Computed values

- intermetallic Zr₃Co (space group Cmcm): HSE03 calculated VBM–CBM gap 0.0 eV
- ScInSb2Se6 (space group Pm): DFT (LDA) calculated VBM–CBM gap 0.0 eV
- BaSrBiTaO₆ (space group R3): SevenNet-0 (machine-learned potential) cell volume per atom 16 A^3/atom
- ScIn2N3 (space group Immm): PET-OMat-S (machine-learned potential) shear modulus (VRH average) 95.37 GPa, isotropic Young's modulus in the Voigt–Reuss–Hill (VRH) scheme 240.7 GPa, Hill-averaged Poisson ratio 0.262, polycrystalline P-wave velocity 6.511 km/s, transverse elastic wave velocity in the polycrystal 3.698 km/s, θD^el 526.5 K
- RhSc₂AlS₆ (rhodium scandium aluminum sulfide) (space group R3̄): DFT (r2SCAN) (remark: doubtful) low-frequency dielectric constant 19
- HfMn₃P₂ (hafnium manganese phosphide) (space group I4mm): hybrid DFT (HSE06) (remark: doubtful) cell volume per atom 15 A^3/atom
- MnTiF6 (space group P-1): HISS cell volume per atom 16 A^3/atom
- Sc4In2YN7 (space group R3m): DFT (r2SCAN) CBM effective mass 0.52 m_e
- P₂Te₂O₇ (space group C2/m): hybrid DFT (HSE06) ρ 3.903 g/cm3, mean nearest-neighbour distance 1.812 Å, unit-cell parameter a 8.002 Å, b-axis length 7.487 Å, c 6.641 Å, angle β between the conventional lattice vectors a and c 113.4 deg
- intermetallic Ti₃Cu₄ (space group I4/mmm): EAM (force field) (remark: doubtful: it relaxed to a cell whose proportions differ from the given one's by over 8%) min. optical phonon freq. at Γ (imag. as negative) 98.49 cm-1
- Sr₂Sc₃InO₈ (strontium scandium indium oxide) (space group Cm): DFT (PBEsol) low-frequency dielectric constant 22
- ZrCoNi4 (space group F-43m), at 2.5 GPa: DFT (PBEsol) min. optical phonon freq. at Γ (imag. as negative) 104.2 cm-1
- W₃SnSe₄Te₄ (space group Pmm2): rVV10 min. optical phonon freq. at Γ (imag. as negative) 18.85 cm-1
- Sr₂SiN₂F₂ (space group P3̄m1): DFT (r2SCAN) (remark: doubtful) hole effective mass mh* harmonically averaged over directions 4.002 m_e
- intermetallic LiTaIrAl (space group F4̄3m), under biaxial strain of +4.5% in the (001) plane, other dimensions fixed: DFT (r2SCAN) min. optical phonon freq. at Γ (imag. as negative) 133.4 cm-1, average high-frequency dielectric constant 19.26, polarization-averaged long-wavelength refractive index 4.388
- Ga2AsSb (space group Cm), +1.5% uniaxial strain along [100]: DFT (r2SCAN) E_strained − E_unstrained 2.054 meV per atom, σ_uniaxial (tensile > 0) 1.701 GPa
- intermetallic TaPt₂Cu (space group Pmmm): hybrid DFT (HSE06) transverse elastic wave velocity in the polycrystal 2.399 km/s, θD^el 325.1 K
- BaPb₂O₃ (barium lead oxide) (space group Immm): AM05 hole effective mass mh* harmonically averaged over directions 0.366 m_e
- α-silver gallate (space group R3̄m), [0001] axis strained uniaxially by -3%: r2SCAN+D4 cell volume per atom 12 A^3/atom [expt.: unstrained AgGaO2 (Pna21): volume = 13.59 Å³/atom (293 K, diffraction)]
- AlBNP (space group P3m1), (0001) plane strained biaxially by +0.75%: PET-OMAD-S (machine-learned potential) cell volume per atom 12 A^3/atom
- CdSiP2 (space group Pna21): hybrid DFT (HSE06) calculated VBM–CBM gap 2.3 eV [expt.: CdSiP2 (I-42d): band gap = 2.2 eV]
- ScNbB2 (space group Amm2): hybrid DFT (HSE06) calculated VBM–CBM gap 0.0 eV
- BeZn2S3 (space group P3m1), at 1 GPa: HISS cell volume per atom 18 A^3/atom
- Rb₂MgSnSe₄ (rubidium magnesium tin selenide) (space group I4̄): DFT (PBEsol) low-frequency dielectric constant 11
- Ba₃BrCl₅ (space group Amm2): DFT (PBEsol) shear modulus (VRH average) 11.81 GPa, isotropic Young's modulus in the Voigt–Reuss–Hill (VRH) scheme 31.43 GPa, highest phonon frequency at q = 0 for the cell used in the calculation 208.7 cm-1, ΔH_mix relative to BaBr₂ (P6̄2m) and BaCl₂ (P6̄2m) 17.99 meV per atom, Hill-averaged Poisson ratio 0.331, polycrystalline P-wave velocity 3.319 km/s
- ordered HfSi₀.₂₅Ge₀.₇₅ (space group Pm): PET-OMat-S (machine-learned potential) bulk elastic modulus 129 GPa
- MgCd₃SeTe₃ (space group Amm2): DFT (PBEsol) calculated VBM–CBM gap 0.7 eV
- intermetallic ScRhAgAu (space group Pmmm): PET-MAD-S 1.6 (machine-learned potential) (remark: without LO-TO splitting) highest phonon wavenumber at q = 0 (without LO–TO splitting) 223 cm-1
- SrMg₅Sb₄ (strontium magnesium antimonide) (space group P3̄m1): r2SCAN+rVV10 calculated VBM–CBM gap 0.8 eV
- intermetallic AgCu₇ (space group P4/mmm): DFT (LDA) DOS within ~0.2 eV of EF 0.296 states/eV per atom
- Ga₂AlIn₂Sb₅ (gallium aluminum indium antimonide) (space group R3m): r2SCANh calculated VBM–CBM gap 0.6 eV
- K₃Na₆As₂P (space group Immm), (010) plane strained biaxially by -3%: DFT (PBEsol) min. optical phonon freq. at Γ (imag. as negative) 65.62 cm-1